GW (G0W0@r²SCAN) run on rhombohedral ScZn3AlO6 [R3m, no. 160], point defect Vac_O^× (site 6 of 6), 33-atom supercell finished: theoretical widest gap near the Fermi level = 2.635 eV, theoretical gap between filled and empty levels = 2.635 eV
PBE0-1/3 run on PbSb2O6-type manganese antimonate, point defect Mn_i^×, 27-atom supercell finished: theoretical widest gap near the Fermi level = 2.858 eV, theoretical gap between filled and empty levels = 2.858 eV, net spin moment of the cell = 20 μB, largest spin moment on one atom = 4.387 μB [observed: MnSb2O6 (P321): band gap 1.78 eV (nanostructure, photoacoustic spectroscopy)]